DFT results

[rVV10] HfNbS4 [P2/m, #10]: V/N = 21 Å^3/atom
[rev-vdW-DF2] AlSeCl7 [P1]: V/N = 26 Å^3/atom [expt.: volume 28.02 Å³/atom (diffraction)]
[PET-OMat-S (machine-learned potential)] Au7Si2 [P-3m1]: V/N = 18 Å^3/atom
[hybrid DFT (HSE06)] LaBi2O4Cl [P4/mmm, #123]: V/N = 18 Å^3/atom